Formula	Space group	System	Theory	Volume [Å3/atom]	observed
monoclinic Mn2RbCs5O5	Cm	-	PBE+U	27.5	-
γ-TaNO	-	uniaxial strain ε = -1% along [010]	DFT-PBEsol	13.4	unstrained TaNO (C2/m): volume 13.51 Å³/atom (diffraction)
half-Heusler BiPtLu	-	-	rev-vdW-DF2	24.7	-
CsCl-type osmium monosilicide	-	-	PET-OMat-S (machine-learned potential)	13.0	OsSi (P213): volume 13.22 Å³/atom (diffraction)
rock-salt YBi	Fm-3m	-	DFT (r2SCAN)	31.6	-
rhombohedral NbHf	R-3m	-	PET-OMat-S (machine-learned potential)	20.5	-
trigonal C2Si	P3m1	-	MACE-MPA-0 (machine-learned potential)	8.9	-
layered perovskite TiLaKO4	-	under 5 GPa	DFT-PBEsol	13.4	TiLaKO4 (P4/nmm) at ambient pressure: volume 14.20 Å³/atom (298 K, diffraction)